Computed values

## LaNiO2 (space group P4/mmm)
B3LYP results
cell length a: 4.018 angstrom
unit-cell parameter c: 3.378 angstrom
experimental value: a = 3.958, c = 3.363 Å (infinite-layer tetragonal, 300 K, powder XRD)

## Cs<sub>2</sub>TeI<sub>6</sub> (space group Fm-3m, #225)
BEEF-vdW results
cell length a: 12.249 angstrom
experimental value: a = 11.709 Å (300 K, time-of-flight neutron powder diffraction)